Calculations on monoclinic ordered Ge$_{0.5}$Si$_{0.5}$O$_2$ in P2$_1$, #4 with HSE06@PBE yield a theoretical bandgap of 6.1 eV.

Calculations on a (010)-oriented surface of monoclinic Ge3SSeTe in Cm (film thickness 4.0 Å) with r²SCAN yield an electron affinity (EA) of 4.1 eV.

With vdW-DF-cx, we obtain for cubic silver in Im-3m, #229 a N(E) within ~0.4 eV of E$_F$ of 0.271 states/eV per atom.

With GGA-PBEsol, we obtain for a (100)-oriented slab of ordered Hf$_{0.5}$Ti$_{0.5}$Si (~7 Å thick, indexed on the ordered crystal's axes, outermost Ti replaced by Nb) a theoretical bandgap of 0.0 eV.

With GGA-PBE, we obtain for a two-dimensional (2D) nanosheet of Al$_2$GeI$_2$ a work function of 4.6 eV.

With r²SCAN, we obtain for D022 NbAl3 in I4/mmm a N(E) within ~0.4 eV of E$_F$ of 0.128 states/eV per atom.

With MACE-MPA-0 (machine-learned potential), we obtain for trigonal As$_2$CrO$_6$ in P-31m, #162 an average volume per atom of 11 Å³/atom.

Calculations on a neutral Si vacancy (site 6 of 7) in CSi7 in P1 (under -0.75% of biaxial strain in the (001) plane (on the ordered crystal's own axes), 32-atom cell) with DFT-LDA yield a N(E) within ~0.4 eV of E$_F$ of 0.214 states/eV per atom.

Calculations on a neutral H interstitial in monoclinic molybdenum ditelluride (Mo-rich limit, 24-atom supercell) with PET-OMat-S (machine-learned potential) (remark: doubtful: it includes the strain energy of another functional's geometry) yield an energy of formation of 0.4 eV.

With GGA-PBEsol, we obtain for orthorhombic trititanium pentoxide in Cmcm, #63 a N(E) within ~0.4 eV of E$_F$ of 0.608 states/eV per atom, a spin polarization near the Fermi level of 28.31 % and a maximum spin magnetic moment on a single atom of 0.354 μB.

With GGA-PBEsol, we obtain for a (0001)-oriented surface of hcp magnesium (15.4 Å thick film) a work function of 3.7 eV. As measured, it has a work function of 3.84 eV (hcp, (0001) face).

Calculations on a neutral Cu vacancy in RuCuAl in Fmmm (24-atom cell, from the pure elements) with PET-OMat-S (machine-learned potential) yield an energy of formation of 0.7 eV.

Calculations on I substituting for Se in a sheet of SnSeTe (25% I) with r²SCAN yield a N(E) within ~0.4 eV of E$_F$ of 0.275 states/eV per atom.

Calculations on Al substituting for Ge in GeSi3C3Sn in P3m1 (1 in 4) with GGA-PBEsol yield a N(E) within ~0.4 eV of E$_F$ of 0.148 states/eV per atom.

With DFT-LDA, we obtain for a Sn dopant on a Ge site in rhombohedral GST124 in R-3m, #166 (1 in every 4 substituted) a N(E) within ~0.4 eV of E$_F$ of 0.463 states/eV per atom.

Calculations on an isolated sheet of monoclinic HfTaS2Te2 in P2/m (3 layers thick) with rev-vdW-DF2 yield a N(E) within ~0.2 eV of E$_F$ of 0.512 states/eV per atom.

Calculations on a (1 1 0)-oriented surface of B2 rubidium bromide (11.5 Å thick film) with PBE0@PBE yield an IP of 6.5 eV.

With GGA-PBEsol, we obtain for Sc substituting for Zr in Zr2NiAs2 in P63/mmc (25% Sc) a N(E) within ~0.4 eV of E$_F$ of 0.307 states/eV per atom.

Calculations on a neutral vacancy on the Zr sublattice in orthorhombic ordered Ti$_{0.75}$Zr$_{0.25}$O$_2$ in Pmm2, #25 (48-atom host supercell) with r²SCAN yield a theoretical largest spacing between adjacent energy levels near the Fermi level of 2.347 eV and a theoretical occupied-unoccupied gap of 2.347 eV.

Calculations on ilmenite sodium niobate with DFT-LDA yield a formation energy from the elements of -2.9 eV/atom. In the lab, NaNbO3 (orthorhombic perovskite, Pbcm) shows a formation enthalpy of -1299 kJ/mol (powder, 298 K, oxide melt solution calorimetry with thermochemical cycle).

Calculations on a neutral H interstitial in rock-salt magnesium oxide (32-atom host supercell) with PBEsol+D3 yield a net μ$_{spin}$ per cell of 1 μB and a maximum spin magnetic moment on a single atom of 0.190 μB.

With PBE+D3(BJ), we obtain for a two-dimensional (2D) nanosheet of monoclinic VSnS$_4$ in C2/m, #12 (number of layers: 2) a vertical height h between the lowest and highest atoms of 8.432 Å and an average interlayer distance d of 5.506 Å.

With GGA-PBEsol, we obtain for rhombohedral YNbC$_2$ in R-3m, #166 a N(E) within ~0.4 eV of E$_F$ of 0.198 states/eV per atom.

With GGA-PBEsol, we obtain for F substituting for O (site 3 of 4) in a sheet of CuGaO2 (6.25% F) (remark: doubtful) a work function of 4.7 eV.